First-principles data

Li7TaO6 (space group R3), +3% shear strain between [11-20] and [1-100]; DFT-HSE06; mean nearest-neighbour distance 1.913 Å; minimum first-shell distance around Ta 1.976 Å; maximum distance from Ta to its first-shell neighbors 2.028 Å
Zr2TiCo3Cu6 (space group Cmmm, #65); SevenNet-l3i5 (machine-learned potential); atomic volume 13.4 Å³ per atom
V2Co4PtGeSi4 (space group I4mm, #107), pressure: 5 GPa; PBEsol+DMFT; largest long-lived d-shell local moment in the paramagnetic state 0.378 μB; largest instantaneous d-electron local moment 1.868 μB; quasiparticle mass renormalisation 1.405
cotunnite HfO2, +1.5% equibiaxial strain in (001); GLLB-SC; calculated Eg 6.09 eV; vs observed: unstrained HfO2 (phase not stated): band gap = 5.68 eV (approximate value)
BaCrF6 (space group Fm-3m, #225), two-up, one-down spin sequence; DFT-HSE06 (remark: doubtful: it includes the strain energy of another functional's geometry); energy relative to the ferromagnetically initialized state 2.817 meV per Cr atom
Ca3AsClBr2 (space group P4/mmm, #123); DFT-r2SCAN; calculated density 3.201 g cm⁻³; mean nearest-neighbour distance 2.918 Å; unit-cell edge length a 5.836 Å; c 5.946 Å; mean distance d_avg of the 6 nearest atoms from the Ca site 2.937 Å
SnW2O8 (space group P-3m1); rev-vdW-DF2; electron effective mass m* 2.04 mₑ
C7H3IN4 (space group P21), at 4.5 GPa; HISS (remark: doubtful); electron effective mass m* 2.23 mₑ
C42H24N16Te2 (space group P-1, #2); HSE06+D3(BJ) (remark: doubtful: the cell isn't fully relaxed); formation enthalpy 0.21 eV per atom
C6H2F4 (space group P21/c, #14), pressure: 8 GPa; HSE06+D3(BJ); atomic volume 8.5 Å³ per atom; vs observed: C6H2F4 (P21/c) at ambient pressure: volume = 11.81 Å³/atom (173 K, diffraction)
TaWCo3Ni3 (space group Amm2); DFT-PBEsol (remark: without LO-TO splitting); top zone-centre optical mode 299 1/cm
Pb2CdBeTe4 (space group P3m1); MVS; calculated Eg (direct) 1.257 eV
PbSnS2 (space group Amm2, #38), -1% equibiaxial strain in (001); rVV10; atomic volume 25.4 Å³ per atom
Hg2MgTe3 (space group I4/mmm, #139); MACE-MPA-0 (machine-learned potential); atomic volume 29.7 Å³ per atom
AgAlSe2 (space group Ama2, #40); DFT-r2SCAN; calculated density 4.899 g cm⁻³; mean nearest-neighbour distance 2.424 Å; unit-cell edge length a 8.336 Å; b-axis lattice constant 8.452 Å; c 11.27 Å; mean distance d_avg of the 4 nearest atoms from the Al site 2.444 Å; vs observed: AgAlSe2 (chalcopyrite, I-42d): density = 5.07 g/cm³ (X-ray)
HfTiZr4In4 (space group P4/m, #83); PET-OMat-S (machine-learned potential); stiffness matrix element C44 80.18 GPa; Hill-averaged Poisson ratio 0.260; aggregate compressional wave velocity VP 4.656 km/s; vt (polycrystal) 2.653 km/s; Debye temperature from elastic constants 310.1 K
UCo5Si3 (space group P4/mmm, #123); AM05; calculated Eg 0.00 eV
Hg2Zn3S5 (space group R3m, #160), uniaxial strain ∥ [1-100]: -2%; DFT-r2SCAN; calculated Eg (direct) 0.888 eV
CaCoRuGe2 (space group I-4m2); SCAN+rVV10; average DOS within approximately ±0.2 eV of the Fermi level 0.558 states/eV per atom
SnVS2Se2 (space group P-6m2); DFT-HSE06; net spin moment 0.21 μB per atom
WPt5 (space group P4/mmm, #123), fixed CrPt5 cell; DFT-PBEsol; stiffness matrix element C44 131.0 GPa; Hill-averaged Poisson ratio 0.354; aggregate compressional wave velocity VP 4.902 km/s; vt (polycrystal) 2.328 km/s; Debye temperature from elastic constants 320.8 K
cubic perovskite CsPbCl3, +1% equibiaxial strain in (001); DFT-r2SCAN; atomic volume 37.0 Å³ per atom; vs observed: unstrained CsPbCl3 (Pm-3m): volume = 35.22 Å³/atom (diffraction)
SbRhF6 (space group R-3, #148); DFT-PBEsol; formation enthalpy -1.90 eV per atom
V2N (space group P42/mnm, #136); DFT-r2SCAN; formation enthalpy -1.00 eV per atom; vs observed: V2N (P-31m): formation enthalpy = -264.5 kJ/mol (298 K)